hybrid DFT (HSE06) run on GaCu2Ge3 (P-4m2) (remark: without LO-TO splitting) finished: highest optical phonon frequency at Γ = 207 cm^-1
HSE12s run on paramontroseite VO2, +2.4% biaxial strain in the (010) plane finished: volume = 11.1 A^3/atom; vs lab value: unstrained VO2 (Pnma): volume 11.21 Å³/atom (diffraction)
PET-OMAD-S (machine-learned potential) run on LiSeAsS (Pm) (remark: without LO-TO splitting) finished: highest optical phonon frequency at Γ = 395 cm^-1
PET-OMAD-S (machine-learned potential) run on YCsSe2 (R-3m) finished: single-crystal elastic constant C44 = 27.08 GPa, Poisson's ratio (Hill) = 0.241, polycrystalline P-wave velocity = 3.688 km s⁻¹, isotropic aggregate VS = 2.155 km s⁻¹, Debye temperature derived from elastic moduli = 226.2 K
r²SCANh run on BiAuOSe (P4/nmm), on the lattice of AgBiOSe finished: calculated smallest direct gap = 1.099 eV
DFT (PBEsol) run on Sn2CdSrO6 (R3) finished: static relative permittivity = 12.2
hybrid DFT (HSE06) run on LiYSe2 (P4/mmm) finished: calculated smallest direct gap = 1.019 eV
r²SCAN0 run on ZnMgO2 (R3m), +1.2% biaxial strain in the (10-10) plane finished: calculated smallest direct gap = 4.365 eV; vs lab value: ZnMgO2 (alloy, P63mc): band gap 4.5 eV (film)
PBEsol on HSE06 bands with spin–orbit coupling run on GaAl2P2As (P3m1), +2.25% biaxial strain in the (0001) plane finished: one-third of the trace of the electron mobility tensor at 300 K = 442.9 cm²/Vs, mean electron mobility in the plane of strain at 300 K = 541.6 cm²/Vs, electron mobility perpendicular to the strained plane at 300 K = 245.5 cm²/Vs, orientation-averaged mobility of holes at 300 K = 250.0 cm²/Vs, 300 K average hole mobility in the plane of the applied strain = 119.7 cm²/Vs, hole mobility perpendicular to the strained plane at 300 K = 510.6 cm²/Vs
vdW-DF-C09 run on Cu2LiRbBr4 (I222) finished: orientationally averaged effective hole mass (harmonic average) = 0.965 m₀
DFT (r2SCAN) run on Ti2SiGe (Pmmm) (remark: without LO-TO splitting) finished: highest optical phonon frequency at Γ = 370 cm^-1
r²SCAN+D3(BJ) run on Zn2Cl3Br (Pmm2) finished: E_form = -1.35 eV atom⁻¹
r²SCAN+rVV10 run on ScBiSeTe2 (R-3m) finished: volume = 30.6 A^3/atom
vdW-DF-cx run on AlCu2Sc3 (P4/mmm) (remark: doubtful: it includes the strain energy of another functional's geometry) finished: E_form = -0.35 eV atom⁻¹
DFT (LDA) run on MgLi3Sc8 (Cm) (remark: doubtful: it includes the strain energy of another functional's geometry) finished: E_form = 0.12 eV atom⁻¹
PET-MAD-S 1.6 (machine-learned potential) run on CaFr2Te2 (Ibam) finished: polycrystalline shear modulus in the Voigt-Reuss-Hill approximation = 4.89 GPa, Young's modulus (Voigt–Reuss–Hill average) = 13.09 GPa, Poisson's ratio (Hill) = 0.337, polycrystalline P-wave velocity = 2.033 km s⁻¹, isotropic aggregate VS = 1.007 km s⁻¹, Debye temperature derived from elastic moduli = 90.73 K